Calculations on intermetallic FeRuPt₄Ni₄ (P4mm) (+1.5% biaxial strain in the (110) plane) with DFT (LDA) yield an electronic density of states near the Fermi level (within about 0.2 eV) of 1.477 states/eV per atom, a spin polarization near EF of -33.73 % and a maximum local spin moment of 2.707 Bohr magnetons.
With hybrid DFT (HSE06), we obtain for intermetallic BaMgCu (P4/nmm) (on the lattice of BaMgAu) an electronic density of states near the Fermi level (within about 0.2 eV) of 0.651 states/eV per atom.
With DFT (PBEsol), we obtain for intermetallic Au₂CdZn (P4/mmm) (started as Cmmm) an electronic density of states near the Fermi level (within about 0.2 eV) of 0.231 states/eV per atom.
With DFT (r2SCAN), we obtain for intermetallic Fe₄Pd₃Ni (I4/mmm) (-1.6% biaxial strain in the (001) plane) an electronic density of states near the Fermi level (within about 0.2 eV) of 0.538 states/eV per atom, a spin polarization near EF of -53.72 % and a maximum local spin moment of 3.042 Bohr magnetons.
With DFT (PBEsol), we obtain for NbWGe₂Si₂ (C2/m) (+1.6% biaxial strain in the (001) plane) an electronic density of states near the Fermi level (within about 0.2 eV) of 0.256 states/eV per atom, a ΔE vs. the undeformed cell of 8.849 meV atom⁻¹ and an average in-plane stress (σxx + σyy)/2 (tensile > 0) of 6.133 GPa.
With M11-L, we obtain for A15 Mo₃Si (-1.5% uniaxial strain along [001]) (remark: doubtful) an electronic density of states near the Fermi level (within about 0.2 eV) of 0.448 states/eV per atom.
With vdW-DF-C09, we obtain for the barium strontium rhodium oxide BaSrRh₂O₆ (P3m1) (+2.4% biaxial strain in the (0001) plane) an electronic density of states near the Fermi level (within about 0.2 eV) of 0.590 states/eV per atom.
With DFT (PBEsol), we obtain for intermetallic VZnGa (P6₃/mmc) an electronic density of states near the Fermi level (within about 0.2 eV) of 0.626 states/eV per atom, a spin polarization near EF of 43.66 %, a maximum local spin moment of 0.945 Bohr magnetons, a magneto-crystalline anisotropy energy per atom (positive values indicate an easy axis) of -0.066 meV atom⁻¹, a MAE density (easy axis if positive) of -0.770 MJ/m³ and an orbital magnetic moment of the most magnetic element of -0.015 Bohr magnetons.
Calculations on intermetallic Ta₃Au (Cmmm) (at 8 GPa) with DFT (PBEsol) yield an electronic density of states near the Fermi level (within about 0.2 eV) of 0.722 states/eV per atom, a mean Fermi speed of 4.265 10⁵ m/s, a G_Hill of 71.40 GPa, a modulus of elasticity (Hill average) of 195.1 GPa, a ν_VRH of 0.366 and a longitudinal acoustic velocity (polycrystalline average) of 4.293 km/s.
With rVV10, we obtain for the nickel tantalum selenide NiTa₂Se₆ (C2/m) an electronic density of states near the Fermi level (within about 0.2 eV) of 0.198 states/eV per atom.
Calculations on the chromium platinum phosphide CrPt₆P (P4/mmm) with rSCAN yield an electronic density of states near the Fermi level (within about 0.2 eV) of 0.965 states/eV per atom, a spin polarization near EF of 35.68 % and a maximum local spin moment of 3.094 Bohr magnetons.
With DFT (r2SCAN), we obtain for intermetallic CaAuGa₆ (P4/mmm) an electronic density of states near the Fermi level (within about 0.2 eV) of 0.276 states/eV per atom.
With rMS-RPBEl, we obtain for PdSe2 (Pnnm) an electronic density of states near the Fermi level (within about 0.2 eV) of 0.474 states/eV per atom.
With SOGGA, we obtain for the barium niobium fluoride BaNbF₆ (Fm-3m) (remark: doubtful: the average over energy may be far from the value at the Fermi level itself, and can even change the other way) an electronic density of states near the Fermi level (within about 0.2 eV) of 1.754 states/eV per atom.
With DFT (LDA), we obtain for intermetallic FeCo₂Rh (Pmm2) (remark: not the ground state) an electronic density of states near the Fermi level (within about 0.2 eV) of 1.603 states/eV per atom, a mean Fermi speed of 2.063 10⁵ m/s, a spin polarization near EF of 10.91 % and a maximum local spin moment of 2.153 Bohr magnetons.
With DFT (PBEsol), we obtain for IrSn2 (C2/m) an electronic density of states near the Fermi level (within about 0.2 eV) of 0.424 states/eV per atom.
With r2SCAN+rVV10, we obtain for CuGeOS (P4/nmm) an electronic density of states near the Fermi level (within about 0.2 eV) of 0.333 states/eV per atom.
Calculations on Fe5SbAs3 (Imm2) with DFT (r2SCAN) yield an electronic density of states near the Fermi level (within about 0.2 eV) of 0.622 states/eV per atom, a spin polarization near EF of -42.62 % and a maximum local spin moment of 2.880 Bohr magnetons.
With DFT (LDA), we obtain for WSnS2Se2 (R3m) (at 1.5 GPa) an electronic density of states near the Fermi level (within about 0.2 eV) of 0.219 states/eV per atom.
With r2SCAN+SOC, we obtain for Sc₂Cu₂Al₂InSn (Cmmm) an electronic density of states near the Fermi level (within about 0.2 eV) of 0.428 states/eV per atom.
Calculations on the palladium bismuth telluride Pd₂BiTe (P-6m2) (+2.4% uniaxial strain along [1-100]) with MS-PBEl yield an electronic density of states near the Fermi level (within about 0.2 eV) of 0.516 states/eV per atom and a mean Fermi speed of 5.921 10⁵ m/s.
With r2SCAN+D3(BJ), we obtain for intermetallic Mg₆SnAl (P4/mmm) (+0.5% biaxial strain in the (100) plane) an electronic density of states near the Fermi level (within about 0.2 eV) of 0.396 states/eV per atom.
With DFT (r2SCAN), we obtain for WCo5 (Cmmm) (+2.4% biaxial strain in the (001) plane, other dimensions held) an electronic density of states near the Fermi level (within about 0.2 eV) of 0.900 states/eV per atom, a spin polarization near EF of -44.53 % and a maximum local spin moment of 1.675 Bohr magnetons.
Calculations on intermetallic CuSnBi (R-3m) (at 3 GPa) with DFT (LDA) (remark: doubtful) yield an electronic density of states near the Fermi level (within about 0.2 eV) of 0.358 states/eV per atom.
Calculations on the manganese germanide Mn₃Ge (P6₃/mmc) (at 8 GPa) with DFT (PBEsol) yield an electronic density of states near the Fermi level (within about 0.2 eV) of 1.299 states/eV per atom, a spin polarization near EF of 55.15 % and a maximum local spin moment of 1.370 Bohr magnetons. In experiments on Mn3Ge (P63/mmc), the ordered moment is 2.2 μB (for Mn, give or take 0.1, at 10 K, by polarised neutron diffraction, on a single crystal).
Calculations on YTiGe (I4/mmm) with BEEF-vdW yield an electronic density of states near the Fermi level (within about 0.2 eV) of 0.708 states/eV per atom, a spin polarization near EF of 5.28 % and a maximum local spin moment of 0.803 Bohr magnetons.
With mBEEF, we obtain for CoCu2 (P-3m1) (+1.5% biaxial strain in the (0001) plane) (remark: doubtful: the run may have ended in a false, metastable or unconverged electronic or spin state) an electronic density of states near the Fermi level (within about 0.2 eV) of 0.647 states/eV per atom, a mean Fermi speed of 4.328 10⁵ m/s, a spin polarization near EF of -54.75 % and a maximum local spin moment of 1.758 Bohr magnetons.
With WC, we obtain for PbSiGe₂ (Amm2) (+0.8% uniaxial strain along [100]) an electronic density of states near the Fermi level (within about 0.2 eV) of 0.082 states/eV per atom.
Calculations on BaZnIn6 (P4/mmm) with r2SCAN+SOC yield an electronic density of states near the Fermi level (within about 0.2 eV) of 0.281 states/eV per atom.
With DFT (r2SCAN), we obtain for intermetallic CoCuAl (I4mm) (-1.5% uniaxial strain along [100]) an electronic density of states near the Fermi level (within about 0.2 eV) of 0.441 states/eV per atom and a mean Fermi speed of 4.298 10⁵ m/s.
With DFT (r2SCAN), we obtain for the zirconium sulfide ZrS (P4/nmm) (+3% biaxial strain in the (110) plane, other dimensions held) an electronic density of states near the Fermi level (within about 0.2 eV) of 0.677 states/eV per atom, a mean Fermi speed of 4.555 10⁵ m/s, a ΔE vs. the undeformed cell of 26.73 meV atom⁻¹ and an average in-plane stress (σxx + σyy)/2 (tensile > 0) of 7.177 GPa.
With DFT (PBEsol), we obtain for intermetallic Pt₂AuCu₂Pd₃ (C2/m) (+3.6% uniaxial strain along [010], other dimensions held) an electronic density of states near the Fermi level (within about 0.2 eV) of 0.864 states/eV per atom, a ΔE vs. the undeformed cell of 13.67 meV atom⁻¹ and a uniaxial stress (tension positive) of 8.533 GPa.